We ran HSE06@PBE on SiGe (#119) (uniaxially strained by +3% along [110]) and found that its calculated band-gap energy is 0.8 eV. As measured, Si0.5Ge0.5 (alloy, amorphous) has an optical gap of 1.45 eV (film, hydrogenated a-Si,Ge:H, about 50 at.% Ge, glow discharge, Tauc plot).
We ran DFT-r2SCAN on KNaF2 (#166) (+6.75% [11-20]/[0001] shear strain) and found that its calculated band-gap energy is 7.0 eV.
We ran DFT-PBE on AuAl (P21/m) and found that its calculated band-gap energy is 0.0 eV. Experiment gives it a band gap of 0 eV (monoclinic B31, metallic, no gap).
When NaAu2N (#123) (using the AgAu2N cell parameters) is calculated with DFT (LDA), the calculated band-gap energy is 0.0 eV.
When Al2AsSb (#115) is calculated with DFT-r2SCAN, the calculated band-gap energy is 1.1 eV.
We ran HSE06@PBE on perovskite potassium metatantalate (starting from the R3c structure) and found that its calculated band-gap energy is 3.9 eV. When it is measured, the band gap is 3.4 eV.
We ran LAK on Li3In2CoO6 (#12) and found that its calculated band-gap energy is 2.6 eV.
When FeRuCo2Ni2 (#6) ([010] axis strained by +2%, remaining dimensions unchanged) is calculated with DFT-PBE, the calculated band-gap energy is 0.0 eV.
We ran HSE06@PBE on Cs2AgAlF6 (#225) and found that its calculated band-gap energy is 5.6 eV.
When Ba2LaCu3O6 (P4/mmm) is calculated with DFT-PBE, the calculated band-gap energy is 0.0 eV.
When Pb3S2Se (#12) (+3% [001]/[010] shear strain) is calculated with WC, the calculated band-gap energy is 0.2 eV.
We ran DFT-PBE on CoNiGeSi (Pmc21) (+3% uniaxial strain along [100], other dimensions held) and found that its calculated band-gap energy is 0.0 eV.
We ran PBE0 on Mg2SnSiP4 (I-4) and found that its calculated band-gap energy is 3.0 eV.
We ran DFT (LDA) on Ge3Si3N8 (#146) (-3.6% biaxial (0001) strain at constant perpendicular cell length) and found that its calculated band-gap energy is 3.4 eV.
When MgZnO2 (#166) is calculated with r2SCAN+D4, the calculated band-gap energy is 3.4 eV. When Mg0.5Zn0.5O (alloy) is measured, the band gap is 4.5 eV (film, metastable solid solution).
When Y2NBr3 (#72) (external pressure of 3 GPa) is calculated with PBE0@PBE, the calculated band-gap energy is 4.9 eV.
We ran DFT-PBE on V2TaWC4 (#12) and found that its calculated band-gap energy is 0.0 eV.
When HfTiGe2 (#11) (using the HfTiSi2 cell parameters) is calculated with DFT (LDA), the calculated band-gap energy is 0.0 eV.
When WMoS4 (P-6m2) (+1.5% biaxial strain in the (0001) plane) is calculated with DFT-HSE06, the calculated band-gap energy is 1.1 eV. In the lab, unstrained WMoS4 (alloy, P63/mmc) shows a band gap of 1.4 eV (photoluminescence at ambient conditions).
When HfZr2VN4 (Pmm2) (on the lattice of HfZr2TiN4) is calculated with DFT-HSE06, the calculated band-gap energy is 0.0 eV.
When WGeSi (#8) (uniaxially strained by +0.8% along [001]) is calculated with DFT-PBEsol, the calculated band-gap energy is 0.0 eV.
When PbSi6C7 (#160) is calculated with DFT-PBEsol (remark: doubtful: the gap is so narrow that the bands may be crossed or inverted), the calculated band-gap energy is 0.0 eV.
We ran DFT-PBE on CdZn3O4 (#215) and found that its calculated band-gap energy is 0.3 eV. Experimentally, CdZn3O4 (alloy, P63mc) has a band gap of 2.46 eV (film, near-band-edge luminescence).
We ran DFT-PBE on Pb2SeTe (R-3m) and found that its calculated band-gap energy is 0.5 eV. In experiments on PbSe0.5Te0.5 (alloy, Fm-3m), the band gap is 0.3 eV (300 K, optical gap).